Simulation summary

SnZnP2 [No. 160] by r2SCAN → lattice constant a 4.001 Å, lattice constant c 19.60 Å, density 4.512 g/cm³, mean distance to the nearest neighbour 2.414 Å, mean distance from P to its 4 nearest neighbours 2.464 Å; vs expt.: SnZnP2 (chalcopyrite, I-42d): density = 4.53 g/cm³ (from lattice constants)
BaPbS2 [R-3m] by r2SCAN → lattice constant a 4.396 Å, lattice constant c 21.41 Å, density 5.683 g/cm³, mean distance to the nearest neighbour 3.078 Å, mean distance from Ba to its 6 nearest neighbours 3.152 Å
W2Pd2TiHf [No. 44], under uniaxial strain of +1.5% in the [010] direction by r2SCAN → lattice constant a 5.039 Å, lattice constant b 5.283 Å, lattice constant c 7.727 Å, density 13.03 g/cm³, mean distance to the nearest neighbour 2.694 Å, shortest distance from Hf to its first shell of neighbours 3.020 Å
ZrHfS2Te2 [No. 164], under biaxial strain of +1.5% in the (0001) plane by r²SCAN+rVV10 → lattice constant a 3.851 Å, lattice constant c 12.63 Å, density 6.033 g/cm³, mean distance to the nearest neighbour 2.735 Å, shortest distance from Hf to its first shell of neighbours 2.861 Å, longest distance from Hf to its first shell of neighbours 2.861 Å
orthorhombic RuTe2 by HSE06 → lattice constant a 5.268 Å, lattice constant b 6.387 Å, lattice constant c 4.019 Å, density 8.749 g/cm³, mean distance to the nearest neighbour 2.619 Å; vs expt.: a = 5.292, b = 6.404, c = 4.012 Å (on the paper's own axes); RuTe2 (pyrite, Pa-3): density = 9.066 g/cm³
AgBaP [No. 63] by HSE06 → lattice constant a 4.507 Å, lattice constant b 7.807 Å, lattice constant c 8.930 Å, density 5.838 g/cm³, mean distance to the nearest neighbour 2.877 Å, mean distance from Ag to its 3 nearest neighbours 2.602 Å
Al2Ag2STeSe2 [No. 5], under biaxial strain of +0.5% in the (001) plane by r2SCAN → lattice constant a 12.46 Å, lattice constant b 6.038 Å, lattice constant c 6.028 Å, density 4.835 g/cm³, mean distance to the nearest neighbour 2.419 Å, shortest distance from Ag to its first shell of neighbours 2.550 Å
InSc2YN4 [No. 123] by r2SCAN → lattice constant a 4.659 Å, lattice constant c 4.669 Å, density 5.730 g/cm³, mean distance to the nearest neighbour 2.329 Å
Ti2Si [No. 140] by r2SCAN → lattice constant a 6.134 Å, lattice constant c 4.919 Å, density 4.444 g/cm³, mean distance to the nearest neighbour 2.573 Å, mean distance from Ti to its 15 nearest neighbours 2.978 Å
SnIn3 [No. 221] by PBEsol → lattice constant a 4.690 Å, density 7.457 g/cm³, mean distance to the nearest neighbour 3.316 Å
NaY2AgSe4 [P2/m], at 2 GPa by r2SCAN → lattice constant a 7.023 Å, lattice constant b 4.095 Å, lattice constant c 7.080 Å, density 5.419 g/cm³, mean distance to the nearest neighbour 2.861 Å, shortest distance from Ag to its first shell of neighbours 2.898 Å
Co2Si [No. 189] by r2SCAN → lattice constant a 5.773 Å, lattice constant c 3.448 Å, density 7.306 g/cm³, mean distance to the nearest neighbour 2.259 Å; vs expt.: Co2Si (α (orthorhombic), Pnma): density = 7.42 g/cm³
Y2O2Te [No. 139], under biaxial strain of -0.8% in the (110) plane by PBEsol → lattice constant a 3.882 Å, lattice constant c 12.20 Å, density 6.093 g/cm³, mean distance to the nearest neighbour 2.449 Å, shortest distance from O to its first shell of neighbours 2.219 Å, longest distance from O to its first shell of neighbours 2.219 Å
AlGaPAs [No. 160] by r2SCAN → lattice constant a 3.936 Å, lattice constant c 19.28 Å, density 3.903 g/cm³, mean distance to the nearest neighbour 2.388 Å, shortest distance from As to its first shell of neighbours 2.425 Å, longest distance from As to its first shell of neighbours 2.453 Å
Nb5Cu [P4/mmm] by r2SCAN → lattice constant a 3.330 Å, lattice constant c 9.176 Å, density 8.618 g/cm³, mean distance to the nearest neighbour 2.789 Å
GaIn3Se3S [No. 8], under an applied pressure of 6 GPa by r²SCAN+D3(BJ) → lattice constant a 15.64 Å, lattice constant b 3.783 Å, lattice constant c 6.562 Å, density 5.896 g/cm³, mean distance to the nearest neighbour 2.477 Å, shortest distance from Ga to its first shell of neighbours 2.405 Å